Sc2TaNbO8 (P2), -1.2% uniaxial strain parallel to [100] / PBEsol / me* 1.94 mₑ
pyrite-type SnO2, at 4 GPa / PBE / unit cell dimension a 5.123 angstrom / density ρ 7.444 g/cc / nearest-neighbor distance averaged over all atoms 2.092 angstrom / minimum first-shell distance around O 2.092 angstrom / distance from oxygen to the furthest atom in its first coordination sphere 2.092 angstrom / volumetric change -1.937 % [experiment: SnO2 (tetragonal, P42/mnm) at ambient pressure: density = 6.85 g/cm³ (298 K)]
Mo2SSe3 (P3m1) / GFN1-xTB (tight binding) (remark: doubtful: it relaxed to a cell whose proportions differ from the given one's by over 8%) / volume per atom 19.6 A^3/atom
δ-WN (P-6m2) / r2SCAN / lowest Γ-point phonon frequency excluding acoustic modes (imaginary reported as negative) 471.8 cm⁻¹
Ni3AuAl (P2_13) / PBE / E_form -0.13 eV per atom
elpasolite Rb2KCrF6, keeping the Rb2AgCrF6 lattice / r2SCAN / net magnetization 0.30 Bohr magnetons per atom
Ta2O5 (Pmmn), -0.75% uniaxial strain parallel to [001] / PBEsol / volume per atom 13.7 A^3/atom [experiment: unstrained Ta2O5 (Pmmm): volume = 12.73 Å³/atom (diffraction)]
CdZnSSe (Pmm2), (100) biaxial strain, ε = +1.5% / PBEsol / distance from cadmium to the furthest atom in its first coordination sphere 2.624 angstrom / out-of-plane strain ε⊥ for the (100) orientation -1.287 %
CoNiCuAl3 (Cmcm) / r2SCAN / volume per atom 12.2 A^3/atom
HfZrTi2Se8 (Pmm2) / r2SCAN / maximum site-projected spin moment 0.530 μ_B
B3 AlP / PBE / volume per atom 20.9 A^3/atom
wurtzite AlN (P6_3mc), (10-10) biaxial strain, ε = +1% / B3LYP / calculated band gap 5.91 eV [experiment: unstrained AlN (wurtzite, P63mc): band gap = 6.23 eV (direct)]